DFT results

CuAu-ordered In₀.₅Ga₀.₅Sb by PBE => bulk modulus 40 GPa
CrTiWN₃ (space group P3m1) by PET-OMat-S (machine-learned potential) => bulk modulus 274 GPa
Eu6AgIn (space group P-6m2) by PET-OMat-S (machine-learned potential) => bulk modulus 19 GPa
ZrGe3Si2N8 (space group Pm) by MACE-MPA-0 (machine-learned potential) => bulk modulus 163 GPa
CaCdAsI (space group Pmm2) by MACE-MPA-0 (machine-learned potential) => bulk modulus 24 GPa
AgInCuSn (space group Pm) by PET-OMAD-S (machine-learned potential) => bulk modulus 68 GPa
indium(II) telluride (InTe) (space group P6̄m2) by PET-MAD-S 1.6+D3(BJ) (machine-learned potential) => bulk modulus 26 GPa [measured: InTe (I4/mcm): bulk modulus = 28.7 GPa (high-pressure diffraction)]
FeNi2 (space group I4/mmm) by PET-OMat-S (machine-learned potential) => bulk modulus 164 GPa
ordered Si₀.₅Ge₀.₅ (space group P6₃/mmc) by GFN1-xTB (tight binding) => bulk modulus 104 GPa
Ge7Si3 (space group R3m) by SevenNet-l3i5 (machine-learned potential) => bulk modulus 71 GPa
Nb (space group Im-3m) by r2SCAN => bulk modulus 172 GPa [measured: bulk modulus = 170.3 GPa (bcc)]
CdVO₃ (space group P4mm) by PBEsol => bulk modulus 76 GPa